DFT results

- SnCrF7 [C2221]: HSE06 hybrid DFT computed smallest direct gap 5.50 eV
- ZrHf2Si2Se [Pmmn]: DFT-LDA atomic volume 17.2 Å³ per atom
- TaHf2KN4 [P63mc]: r2SCAN meta-GGA computed bandgap energy 0.00 eV
- Ir3RuMn2(101) [P4/mmm]: r2SCAN meta-GGA specific surface energy 2.78 J m-2
- Mo12CrFe7O48 [P1]: r²SCAN+U bulk modulus K 20 GPa
- Y2AgGaO5 [P31m]: r2SCAN meta-GGA bulk modulus K 134 GPa
- NbSc4Ge3 [I4/mcm]: DFT-LDA shear modulus μ 55 GPa, modulus of elasticity 143 GPa
- IrRuSb2Te2 [P21]: r2SCAN meta-GGA density ρ 9.82 g/cc, energy above the convex hull of competing phases 121 meV per atom, cohesive energy Ec 4.15 eV per atom, density of states at the Fermi level 0.78 per eV per atom
- SnPbGa15Sb15 [Cm]: HSE06 hybrid DFT computed bandgap energy 0.31 eV
- CuAu-ordered AlCuS2: r²SCAN+rVV10 atomic volume 18.1 Å³ per atom [experimental value: AlCuS2 (I-42d): volume = 18.57 Å³/atom (diffraction)]
- TaTe2 [R3m]: r²SCAN+rVV10 magnetization M 0.00 μ_B/atom
- HfCu2I6(20-21) [P-3]: r²SCAN+rVV10 specific surface energy 0.14 J m-2
- NbSrO3 [Cmcm]: r2SCAN meta-GGA atomic volume 13.4 Å³ per atom [experimental value: NbSrO3 (Pnma): volume = 13.07 Å³/atom (diffraction)]
- WHoO4Cl [C2/m]: G0W0 from r²SCAN (remark: 4f levels left out) smallest direct quasiparticle gap from G0W0 on top of r2SCAN 6.43 eV, offset of the smallest direct gap above the band gap in G0W0 starting from r2SCAN 0.35 eV
- Ti2BiO [Cmmm]: r2SCAN meta-GGA atomic volume 19.9 Å³ per atom
- Sn7PtSr16O32 [P2/m]: r²SCANh density ρ 5.95 g/cc